## orthorhombic Sr2Bi2Se7 in Imma
SevenNet-0 (machine-learned potential) results
Hill-averaged shear modulus GH: 9.22 GPa
E_VRH: 25.50 GPa
VRH Poisson's ratio: 0.383
polycrystalline longitudinal sound velocity: 2.984 km s⁻¹
shear sound speed (polycrystalline): 1.298 km s⁻¹
Debye temperature from elastic constants: 138.0 K

## orthorhombic Ir2Pd2CoNi3Si4 in Pmm2
SevenNet-0 (machine-learned potential) results
Hill-averaged shear modulus GH: 34.22 GPa
E_VRH: 97.94 GPa
maximum zone-centre phonon frequency ω_max of the modelled cell: 434.7 cm-1
ΔE relative to the Fmm2 configuration: -0.099 meV per atom
VRH Poisson's ratio: 0.431
polycrystalline longitudinal sound velocity: 5.217 km s⁻¹

## CaHfN2 in Pmmn
PBEsol results
remark: doubtful: two programs disagree under PBEsol
Hill-averaged shear modulus GH: 29.53 GPa
E_VRH: 82.26 GPa
VRH Poisson's ratio: 0.393
polycrystalline longitudinal sound velocity: 5.025 km s⁻¹
shear sound speed (polycrystalline): 2.110 km s⁻¹
Debye temperature from elastic constants: 285.3 K

## tetragonal NbSbO5 in P4/nmm, at the lattice parameters of NbVO5
PBEsol results
Hill-averaged shear modulus GH: 33.85 GPa
E_VRH: 93.41 GPa
second-order elastic constant C11: 181.6 GPa
second-order elastic constant C12: 130.5 GPa
second-order elastic constant C13: 105.9 GPa

## tetragonal Rb2CaCl2I2 in I4/mmm
PET-MAD-S 1.6 (machine-learned potential) results
Hill-averaged shear modulus GH: 8.64 GPa
E_VRH: 21.95 GPa
second-order elastic constant C11: 42.08 GPa
second-order elastic constant C12: 9.27 GPa
second-order elastic constant C13: 4.84 GPa
second-order elastic constant C33: 26.56 GPa

## monoclinic Sc3GaAl4N8 in Cm
MACE-MPA-0+D3(BJ) (machine-learned potential) results
Hill-averaged shear modulus GH: 68.35 GPa
E_VRH: 180.0 GPa
VRH Poisson's ratio: 0.317
polycrystalline longitudinal sound velocity: 8.284 km s⁻¹
shear sound speed (polycrystalline): 4.288 km s⁻¹
Debye temperature from elastic constants: 626.8 K

## orthorhombic Sc3Pd in Cmcm
PET-OMat-S (machine-learned potential) results
Hill-averaged shear modulus GH: 15.52 GPa
E_VRH: 43.15 GPa
VRH Poisson's ratio: 0.390
polycrystalline longitudinal sound velocity: 4.341 km s⁻¹
shear sound speed (polycrystalline): 1.842 km s⁻¹
Debye temperature from elastic constants: 221.6 K

## trigonal BaRhTeO6 in P312
MACE-MPA-0 (machine-learned potential) results
Hill-averaged shear modulus GH: 35.96 GPa
E_VRH: 94.67 GPa
second-order elastic constant C11: 173.0 GPa
second-order elastic constant C12: 82.58 GPa
second-order elastic constant C13: 45.90 GPa
second-order elastic constant C33: 111.6 GPa

## orthorhombic Nb3Cu in Cmmm, at the lattice parameters of V3Cu
SevenNet-0 (machine-learned potential) results
remark: doubtful: it relaxed to a cell whose proportions differ from the given one's by over 8%
Hill-averaged shear modulus GH: 57.14 GPa
E_VRH: 164.9 GPa
VRH Poisson's ratio: 0.443
polycrystalline longitudinal sound velocity: 7.209 km s⁻¹
shear sound speed (polycrystalline): 2.311 km s⁻¹
Debye temperature from elastic constants: 330.8 K

## tetragonal Sc2OsPd in P4/mmm, at the lattice parameters of Sc2OsNi
PET-OMat-S (machine-learned potential) results
Hill-averaged shear modulus GH: 71.76 GPa
E_VRH: 188.5 GPa
second-order elastic constant C11: 270.7 GPa
second-order elastic constant C12: 117.2 GPa
second-order elastic constant C13: 121.0 GPa
second-order elastic constant C33: 257.9 GPa

## monoclinic Cd4HgSTe4 in Cm
PET-OMAD-S (machine-learned potential) results
Hill-averaged shear modulus GH: 13.84 GPa
E_VRH: 37.50 GPa
VRH Poisson's ratio: 0.354
polycrystalline longitudinal sound velocity: 3.159 km s⁻¹
shear sound speed (polycrystalline): 1.500 km s⁻¹
Debye temperature from elastic constants: 157.9 K

## orthorhombic ScWB2 in Amm2
PET-OMat-S (machine-learned potential) results
Hill-averaged shear modulus GH: 173.1 GPa
E_VRH: 403.1 GPa
VRH Poisson's ratio: 0.165
polycrystalline longitudinal sound velocity: 6.893 km s⁻¹
shear sound speed (polycrystalline): 4.368 km s⁻¹
Debye temperature from elastic constants: 634.5 K

## tetragonal NaCuHgSnTe4 in I-4
SevenNet-0 (machine-learned potential) results
Hill-averaged shear modulus GH: 6.88 GPa
E_VRH: 19.15 GPa
second-order elastic constant C11: 36.31 GPa
second-order elastic constant C12: 26.41 GPa
second-order elastic constant C13: 25.97 GPa
second-order elastic constant C33: 34.04 GPa

## trigonal WPtSe2Te2 in P-3m1
r2SCAN+rVV10 results
remark: doubtful: differences from other cells or methods may come from unequal k-meshes, smearings or other settings
Hill-averaged shear modulus GH: 24.30 GPa
E_VRH: 60.58 GPa
second-order elastic constant C11: 133.4 GPa
second-order elastic constant C12: 28.60 GPa
second-order elastic constant C13: 24.76 GPa
second-order elastic constant C33: 29.84 GPa

## monoclinic Cd3AsCl3 in Pm
PBEsol results
Hill-averaged shear modulus GH: 6.40 GPa
E_VRH: 16.94 GPa
VRH Poisson's ratio: 0.323
polycrystalline longitudinal sound velocity: 2.498 km s⁻¹
shear sound speed (polycrystalline): 1.279 km s⁻¹

## tetragonal MnNi4 in I4/m
PBEsol results
Hill-averaged shear modulus GH: 97.52 GPa
E_VRH: 252.1 GPa
second-order elastic constant C11: 309.1 GPa
second-order elastic constant C12: 130.5 GPa
second-order elastic constant C13: 166.1 GPa
second-order elastic constant C33: 277.9 GPa
measured: MnNi4 (alloy, Fm-3m): Young's modulus = 191 GPa (nanoindentation)

## hexagonal SrAuBi in P63/mmc
PET-OMat-S (machine-learned potential) results
Hill-averaged shear modulus GH: 20.64 GPa
E_VRH: 53.32 GPa
second-order elastic constant C11: 98.55 GPa
second-order elastic constant C12: 51.93 GPa
second-order elastic constant C13: 19.04 GPa
second-order elastic constant C33: 48.15 GPa

## cubic ScB3N4 in P-43m
r2SCAN results
Hill-averaged shear modulus GH: 74.50 GPa
E_VRH: 204.8 GPa
second-order elastic constant C11: 410.1 GPa
second-order elastic constant C12: 203.1 GPa
second-order elastic constant C44: 59.63 GPa

## anatase-type tin dioxide
r2SCAN results
Hill-averaged shear modulus GH: 55.94 GPa
E_VRH: 150.8 GPa
ΔE (vs. Pbca phase): 24.05 meV per atom
VRH Poisson's ratio: 0.347
polycrystalline longitudinal sound velocity: 6.263 km s⁻¹
measured: SnO2 (P42/mnm): Young's modulus = 263 GPa (298 K), Poisson's ratio = 0.291 (polycrystal, 293 K), longitudinal speed of sound = 6.91 km/s (polycrystal, ultrasonic); SnO2 (rutile, P42/mnm): shear modulus = 101.67 GPa (298 K, Hill average from single-crystal constants, ultrasonic pulse)

## trigonal Cd2PtSSe2 in P-3m1
PET-OMAD-S (machine-learned potential) results
Hill-averaged shear modulus GH: 27.71 GPa
E_VRH: 74.57 GPa
second-order elastic constant C11: 121.8 GPa
second-order elastic constant C12: 59.78 GPa
second-order elastic constant C13: 62.33 GPa
second-order elastic constant C33: 112.2 GPa

## tetragonal IrCoSi in P4/nmm
SevenNet-l3i5 (machine-learned potential) results
Hill-averaged shear modulus GH: 56.81 GPa
E_VRH: 160.1 GPa
second-order elastic constant C11: 319.5 GPa
second-order elastic constant C12: 254.3 GPa
second-order elastic constant C13: 269.1 GPa
second-order elastic constant C33: 465.7 GPa

## orthorhombic Ga4AlAs2Sb3 in Imm2
PET-OMAD-S (machine-learned potential) results
Hill-averaged shear modulus GH: 31.07 GPa
E_VRH: 78.37 GPa
VRH Poisson's ratio: 0.261
empirical Vickers hardness estimate: 4.692 GPa
polycrystalline longitudinal sound velocity: 4.294 km s⁻¹
shear sound speed (polycrystalline): 2.441 km s⁻¹

## 4H-silicon in P63/mmc
r2SCAN results
Hill-averaged shear modulus GH: 68.80 GPa
E_VRH: 167.1 GPa
second-order elastic constant C11: 198.1 GPa
second-order elastic constant C12: 54.57 GPa
second-order elastic constant C13: 38.55 GPa
measured: Si (Fd-3m): shear modulus = 68.1 GPa (treated as isotropic solid), Young's modulus = 161 GPa (polycrystal, polysilicon)

## tetragonal CoRhAu in P4/nmm
MACE-MPA-0 (machine-learned potential) results
Hill-averaged shear modulus GH: 54.22 GPa
E_VRH: 146.8 GPa
second-order elastic constant C11: 270.1 GPa
second-order elastic constant C12: 93.78 GPa
second-order elastic constant C13: 140.2 GPa
second-order elastic constant C33: 220.2 GPa